Calculated properties

DFT-PBE gives CaO (burnt lime) (I4/mmm) ((001) biaxial strain, ε∥ = +3%) a lattice constant a of 3.524 Å and a lattice constant c of 4.750 Å.
DFT-PBEsol predicts that P at the S position (site 1 of 5) in ordered ZnS0.625Se0.375 (P3m1) (20% P-doped) has a lattice constant a of 3.839 Å, a lattice constant c of 25.53 Å, a mean distance from the doped site to its 4 nearest neighbours of 2.355 Å and a change in volume per atom of 0.145 %.
PBE+D3(BJ) predicts that BiSbSe2Te (R3m) has a lattice constant a of 4.170 Å, a lattice constant c of 28.68 Å, a density of 7.106 g/cm³, a mean distance to the nearest neighbour of 2.907 Å and a mean spacing of the layers of 9.562 Å. As measured, it has a = 4.16, c = 29.41 Å (powder XRD of crushed crystals).
DFT (LDA) predicts that Ge3Si (P63mc) has a lattice constant a of 3.931 Å and a lattice constant c of 12.88 Å.
DFT-PBEsol gives ordered In0.5Ga0.5P0.75As0.25 (Pmm2) a lattice constant a of 4.034 Å, a lattice constant b of 8.043 Å and a lattice constant c of 5.731 Å.
DFT-PBE predicts that Pb3GeSi3C5 (P3m1) has a lattice constant a of 3.560 Å and a lattice constant c of 17.80 Å.
DFT-PBE gives F at the H position in MoH (P4_2/mmc) (12.5% F-doped) a lattice constant a of 3.032 Å, a lattice constant c of 4.413 Å, a mean distance from the doped site to its 4 nearest neighbours of 2.087 Å and a change in volume per atom of 6.682 %.
DFT-PBE gives Hf at the Sc position (site 2 of 3) in Sc2AlN3 (P2/m) (on 1 of 8 sublattice sites) a lattice constant a of 5.406 Å, a lattice constant b of 3.105 Å, a lattice constant c of 7.609 Å, a mean distance from the doped site to its 6 nearest neighbours of 2.188 Å and a change in volume per atom of 0.130 %.